Compound, Space group, System, measured, Theory, Remark, Result
scheelite-type BaWO4, I41/a, "Ir substituting for W, 1 in 4", -, DFT-HSE06, doubtful, theoretical widest band gap in the vicinity of the Fermi level 1.835 eV
Cd₅ZnO₆, "C2/m, no. 12", -, "Cd5ZnO6 (alloy, Fm-3m): optical gap = 2.88 eV (film, optical absorption)", HISS, -, theoretical energy gap 2.00 eV